GeSbF5 (space group P1, No. 1), Sn incorporated on the Sb sublattice (site 2 of 2), 1 of 4 replaced by rVV10 (remark: doubtful) → largest spin moment on one atom 0.217 μB
Nb2NiSi2 (niobium nickel silicide) (space group Immm, No. 71), neutral Ni-on-Nb antisite defect, 35-atom supercell by HSE06 → density of states within about 0.4 eV of the Fermi level 0.277 states/eV per atom
CsMgAgS2 (cesium magnesium silver sulfide) (space group Cmme, No. 67) by WC → volume 26.4 Å³ per atom
Ir4InSe8 (iridium indium selenide) (space group F-43m, No. 216) by PET-MAD-S 1.6 (machine-learned potential) → volume 23.4 Å³ per atom
Sc2HfGe2 (scandium hafnium germanide) (space group P4/mbm, No. 127) by HSEsol → calculated band gap 0.00 eV
MgTa3Fe8 (space group P3m1), neutral Ta vacancy (next to 12 Fe, 1 Mg and 3 Ta), 36-atom cell by TASK → density of states within about 0.4 eV of the Fermi level 0.555 states/eV per atom, spin polarisation near the Fermi level -10.80 %, net spin moment of the cell 45.1 μB, largest spin moment on one atom 2.396 μB
BaSb3 (space group C2/m), P substituting for Sb (3-fold site), 1 in 24 by HSE06 → substitution energy 0.29 eV
Zr4C3P (space group R-3m, No. 166) by HSE06 → calculated band gap 0.00 eV
Mg14YSc intermetallic (space group P4/mmm, No. 123), neutral H interstitial, 64-atom supercell by r2SCAN → largest shift of a host atom 0.249 Å
Cd6S2Se3Te (space group Cm, No. 8), P incorporated on the Se sublattice (site 2 of 3), 1 of 9 replaced by PBEsol (remark: doubtful: it includes the strain energy of another functional's geometry) → substitution energy 1.88 eV
Pt6Cu5Sb (platinum copper antimonide) (space group Immm, No. 71), (001) surface, film thickness 11.9 Å by PBEsol → work function 5.22 eV
CaMgAgInSe4 (space group I-4, No. 82) by r2SCAN → formation energy -1.12 eV per atom
InPd2SbBi (space group C2/m, No. 12) by LDA → calculated band gap 0.00 eV
V4MoIr5 (space group P4/mmm), (110) surface, 3.9 Å film by HSE06 (remark: doubtful) → density of states within about 0.2 eV of the Fermi level 0.760 states/eV per atom
TiNbGa6 intermetallic (space group P4/mmm, No. 123), neutral Ti-on-Ga antisite defect (next to 8 Ga and 4 Ti), 32 atoms per supercell, pure elements as reference by TM (remark: doubtful: it includes the strain energy of another functional's geometry) → formation energy 0.40 eV
LaAu4ZnAl2 (space group R-3m), Cu substituting for Zn, 1 in 4 by r2SCAN+D3(BJ) → density of states within about 0.4 eV of the Fermi level 0.367 states/eV per atom
6R-TaS2, Sn incorporated on the Ta sublattice (site 2 of 2), 1 of 8 replaced by r2SCAN (remark: doubtful: it includes the strain energy of another functional's geometry) → substitution energy 4.25 eV
Cs2SnBr4I2 (space group I4/mmm, No. 139) by HISS → calculated band gap 2.30 eV [experiment: Cs2SnBr4I2 (alloy, Fm-3m): band gap = 1.63 eV (film, from diffuse reflectance spectra)]
Co2AlSi2 (cobalt aluminum silicide) (space group P-3m1, No. 164), (10-10) surface, film thickness 10.1 Å by r2SCAN → mean distance to the nearest neighbour 2.261 Å, distance between the film's outermost nuclei 8.883 Å, shortest distance between two atoms 2.242 Å
Cs2LiBi (space group Cmcm), neutral Li vacancy, 32-atom cell by r2SCAN → calculated widest gap near the Fermi level 0.687 eV, calculated gap between filled and empty levels 0.000 eV
CaRhAl5 (space group P4/mmm), Ga substituting for Al (12-fold site), 1 in 20 by r2SCAN (remark: doubtful) → density of states within about 0.4 eV of the Fermi level 0.327 states/eV per atom
ordered SrAu2Ga1.5Al0.5 (space group C222, No. 21), In incorporated on the Au sublattice (site 3 of 3), 1 of 12 replaced by r2SCAN → substitution energy 0.88 eV
Ta2CrFeRu2 intermetallic (space group C2/m, No. 12) by PBEsol → volume 14.1 Å³ per atom
RhCu2Al3 intermetallic (space group P4/mmm, No. 123), Si incorporated on the Al sublattice (next to 6 Al, 4 Cu and 4 Rh), 1 of 12 replaced by SevenNet-l3i5 (machine-learned potential) → substitution energy 0.81 eV
In3Ga3AlSb7 (space group Cm), neutral In interstitial, 42-atom cell, from the pure elements by LDA (remark: doubtful: it includes the strain energy of another functional's geometry) → formation energy 1.10 eV
Sc2BiSbS4 (space group C2) by HSE06 → density of states within about 0.4 eV of the Fermi level 0.130 states/eV per atom
YFe4Si2 (yttrium iron silicide) (space group P42/mnm, No. 136), (100) surface, film thickness 3.5 Å by PBEsol+DMFT → largest lasting moment of a d shell in the paramagnet 2.195 μB, largest instantaneous moment of a d shell 2.559 μB
Cd3SSe2 (space group Cc, No. 9) by r2SCAN → volume 27.6 Å³ per atom
LiScSi2O6 pyroxene (001) (space group C2/c, No. 15), film thickness 10.1 Å by HSE06 → calculated band gap 4.73 eV
Ca8Mg2In intermetallic (space group Imm2, No. 44), (010) surface, film thickness 8.8 Å by HSE06 → density of states within about 0.2 eV of the Fermi level 0.686 states/eV per atom
SrMgBiI (strontium magnesium bismuth iodide) (space group R-3m, No. 166) by LDA → lowest optical phonon at the zone centre (negative if imaginary) 32.28 cm⁻¹
H4FeO2Br2 (space group C2/m, No. 12) by HSE06 → calculated gap between filled and empty levels 3.404 eV, largest spin moment on one atom 3.567 μB